Within MACE-MPA-0 (machine-learned potential), tetragonal GaAl2CuLa (No. 107) ((001) biaxial strain, ε = -1.5%) (remark: without LO-TO splitting) is found to have a highest Γ-point phonon frequency of 283 cm-1.
Within DFT-PBEsol, rhombohedral Zn5Mg2STe6 (No. 160) (remark: without LO-TO splitting) is found to have a highest Γ-point phonon frequency of 310 cm-1.
orthorhombic PtK2Sb2 (No. 63) was studied in DFT-HSE06 (remark: without LO-TO splitting), where its highest Γ-point phonon frequency equals 214 cm-1.
Within DFT-PBEsol, cubic SnZnNiCo (No. 216) (remark: without LO-TO splitting) is found to have a highest Γ-point phonon frequency of 218 cm-1.
Within GFN1-xTB (tight binding), ZrS3 (P21/m) (-3% uniaxial strain along [010]) (remark: doubtful: it relaxed to a cell whose proportions differ from the given one's by over 8%; without LO-TO splitting) is found to have a highest Γ-point phonon frequency of 483 cm-1. Measurements on unstrained ZrS3 (monoclinic ZrS3 type, P21/m) find a highest zone-centre phonon of 527 cm⁻¹ (Raman spectroscopy).
hexagonal Al3CoSc3Si2 (No. 189) was studied in DFT-PBEsol (remark: without LO-TO splitting), where its highest Γ-point phonon frequency equals 389 cm-1.
monoclinic InAg4 (No. 12) was studied in DFT-PBEsol (remark: without LO-TO splitting), where its highest Γ-point phonon frequency equals 149 cm-1.
monoclinic ZnMg2N2 (No. 12) was studied in DFT-r2SCAN (remark: without LO-TO splitting), where its highest Γ-point phonon frequency equals 687 cm-1.